Calculated properties

tungsten dioxydibromide (WO2Br2) (space group Cc, no. 9)
functional: r2SCAN+rVV10
hole mass (along c): 0.59 m_e
hole mass (normal to the bc plane): 1.5 m_e
hole mass (along b): 12 m_e

Rb6HBr3F2 (space group C2/m)
functional: r2SCAN+rVV10
formation energy: -1.97 eV per atom

C18H18BNO (space group P-1, no. 2)
functional: r2SCAN+rVV10
quadrupole coupling size (O): 10.4 MHz
highest NQR line (O): 2.95 MHz
field gradient Vzz (N): -3.04 ×10²¹ V/m²
field gradient's asymmetry (N): 0.78
quadrupole coupling size (N): 1.50 MHz
highest NQR line (N): 1.42 MHz

Sc(TeO3)F (space group Pnna)
functional: r2SCAN meta-GGA
hole mass (along a): 1.1 m_e
hole mass (along c): 3.8 m_e

Ag2GeMnS4 (space group I-42m, no. 121)
functional: r2SCAN meta-GGA
largest spin moment within a sphere: 4.21 μB

NbNi12Si3 (space group P4/mmm, no. 123)
functional: r2SCAN meta-GGA
volume: 10.8 Å³ per atom

CNbS2Ta (space group P3m1, no. 156)
functional: r2SCAN+rVV10
mean interband ε2 from 800 to 2500 nm: 15

CaHfZn (space group P4/nmm, no. 129)
functional: r2SCAN meta-GGA
shear modulus: 26.5 GPa
Young's modulus: 68.2 GPa
Poisson ratio: 0.28
density: 6.54 g/cm³
hydrostatic bulk modulus: 52.8 GPa
universal anisotropy index: 0.38

Ba4Pd4Si3 (space group C2/c, no. 15)
functional: r2SCAN meta-GGA
mean Bader basin volume (Ba): 28.3 Å³
mean Bader basin volume (Pd): 26.4 Å³
mean Bader basin volume (Si): 23.4 Å³

NiScZr (space group Pnma, no. 62)
functional: r2SCAN meta-GGA
reflectance (450 nm): 47 %
reflectance (550 nm): 47 %
reflectance (633 nm): 49 %
reflectance (650 nm): 50 %

C8H8EuNO9 (space group P-1, no. 2)
functional: r2SCAN+rVV10
calculated least direct gap: 0.43 eV

C10H7F2MnO2 (space group P-1, no. 2)
functional: r2SCAN+rVV10
bulk modulus: 13 GPa

Ni2RhSi2 (space group C2/m)
functional: r2SCAN meta-GGA
mean Bader charge (Ni): -0.33 e
mean Bader charge (Rh): -0.62 e
mean Bader charge (Si): 0.64 e

MnPd7Sb2Te2 (space group I4/mmm, no. 139)
functional: r2SCAN meta-GGA
calculated band gap: 0.00 eV

Au2GaSr6 (space group Fmmm, no. 69)
functional: r2SCAN+rVV10
remark: metallic, and in good metals electrons carry most of the heat
bulk over shear modulus: 1.72
longitudinal sound speed: 2.92 km/s
transverse sound speed: 1.67 km/s
mean sound speed: 1.86 km/s
Debye temperature: 168 K
minimum lattice thermal conductivity: 0.32 W/(m K)

scheelite-type ScVO4 (space group I41/a)
functional: GW (G0W0@r2SCAN)
calculated band gap: 4.11 eV
observed: ScVO4 (I41/amd): optical gap = 3.49 eV (77 K, lowest band of the luminescence excitation spectrum)